{"formula": "CSi3", "sg": "P3m1", "xc": "GFN1-xTB (tight binding)", "stiffness matrix element C44 [GPa]": 50.82}
{"formula": "NbCrAlC", "sg": "P63mc", "xc": "PET-OMat-S (machine-learned potential)", "stiffness matrix element C44 [GPa]": 123.3, "VRH Poisson's ratio": 0.224, "polycrystalline P-wave velocity [km s⁻¹]": 7.124, "polycrystalline shear wave velocity [km s⁻¹]": 4.249, "Debye temperature from elastic wave velocities [K]": 594.0}
{"formula": "FePt₂Li", "sg": "P4/mmm", "xc": "MACE-MPA-0 (machine-learned potential)", "remark": "not the ground state", "stiffness matrix element C44 [GPa]": 86.08, "VRH Poisson's ratio": 0.327, "polycrystalline P-wave velocity [km s⁻¹]": 4.222, "polycrystalline shear wave velocity [km s⁻¹]": 2.140, "Debye temperature from elastic wave velocities [K]": 297.9}
{"formula": "Zr₂TiS₆", "sg": "P3̄m1", "xc": "MACE-MPA-0 (machine-learned potential)", "stiffness matrix element C44 [GPa]": 26.13}
{"formula": "Co₂PtCu₄", "sg": "R3m", "xc": "EAM (force field)", "stiffness matrix element C44 [GPa]": 41.61}
{"formula": "PdMg3", "sg": "Pm-3m", "xc": "PBEsol", "stiffness matrix element C44 [GPa]": 56.91, "VRH Poisson's ratio": 0.298}
{"formula": "fcc indium", "xc": "RPBE", "stiffness matrix element C44 [GPa]": 7.05}
{"formula": "B2 LuMg", "xc": "vdW-DF-cx", "stiffness matrix element C44 [GPa]": 51.39, "VRH Poisson's ratio": 0.282}
{"formula": "W", "sg": "Im-3m", "observed": "C44 160.8 GPa (295 K, ultrasonic interferometry), Poisson's ratio 0.28 (bulk), longitudinal speed of sound 5.2 km/s (isotropic material), transverse speed of sound 2.9 km/s, Debye temperature 388 K (bcc, 0 K, calorimetric)", "xc": "PBE", "stiffness matrix element C44 [GPa]": 142.1, "VRH Poisson's ratio": 0.292, "polycrystalline P-wave velocity [km s⁻¹]": 5.144, "polycrystalline shear wave velocity [km s⁻¹]": 2.790, "Debye temperature from elastic wave velocities [K]": 366.8}
{"formula": "Na2ThF6", "sg": "P-62m", "xc": "SevenNet-0 (machine-learned potential)", "stiffness matrix element C44 [GPa]": 22.20, "VRH Poisson's ratio": 0.319, "polycrystalline P-wave velocity [km s⁻¹]": 3.820, "polycrystalline shear wave velocity [km s⁻¹]": 1.970, "Debye temperature from elastic wave velocities [K]": 275.0}
{"formula": "Ag₃FBr₂", "sg": "P3̄m1", "xc": "PBE", "stiffness matrix element C44 [GPa]": 10.30}
{"formula": "BaAl2ZrO6", "sg": "P4/mmm", "xc": "MACE-MPA-0 (machine-learned potential)", "stiffness matrix element C44 [GPa]": 125.8, "VRH Poisson's ratio": 0.241, "polycrystalline P-wave velocity [km s⁻¹]": 7.459, "polycrystalline shear wave velocity [km s⁻¹]": 4.355, "Debye temperature from elastic wave velocities [K]": 649.1}
{"formula": "Cd₂ZnS₃", "sg": "I4̄m2", "xc": "SevenNet-l3i5 (machine-learned potential)", "stiffness matrix element C44 [GPa]": 24.56, "VRH Poisson's ratio": 0.361, "polycrystalline P-wave velocity [km s⁻¹]": 4.315, "polycrystalline shear wave velocity [km s⁻¹]": 2.011, "Debye temperature from elastic wave velocities [K]": 233.5}
{"formula": "CrHfCN", "sg": "P4/mmm", "xc": "MACE-MPA-0 (machine-learned potential)", "stiffness matrix element C44 [GPa]": 123.1, "VRH Poisson's ratio": 0.233, "polycrystalline P-wave velocity [km s⁻¹]": 6.635, "polycrystalline shear wave velocity [km s⁻¹]": 3.917, "Debye temperature from elastic wave velocities [K]": 592.9}
{"formula": "2H-SiGe", "xc": "PET-OMAD-S (machine-learned potential)", "stiffness matrix element C44 [GPa]": 40.47, "VRH Poisson's ratio": 0.246, "hardness (Vickers, empirical estimate) [GPa]": 7.118, "polycrystalline P-wave velocity [km s⁻¹]": 5.952, "polycrystalline shear wave velocity [km s⁻¹]": 3.456, "Debye temperature from elastic wave velocities [K]": 412.6}
{"formula": "In₃Ga₂PAs₄", "sg": "R3m", "xc": "GFN1-xTB (tight binding)", "stiffness matrix element C44 [GPa]": 10.15, "VRH Poisson's ratio": 0.370, "hardness (Vickers, empirical estimate) [GPa]": 2.567, "polycrystalline P-wave velocity [km s⁻¹]": 3.927, "polycrystalline shear wave velocity [km s⁻¹]": 1.785, "Debye temperature from elastic wave velocities [K]": 204.0}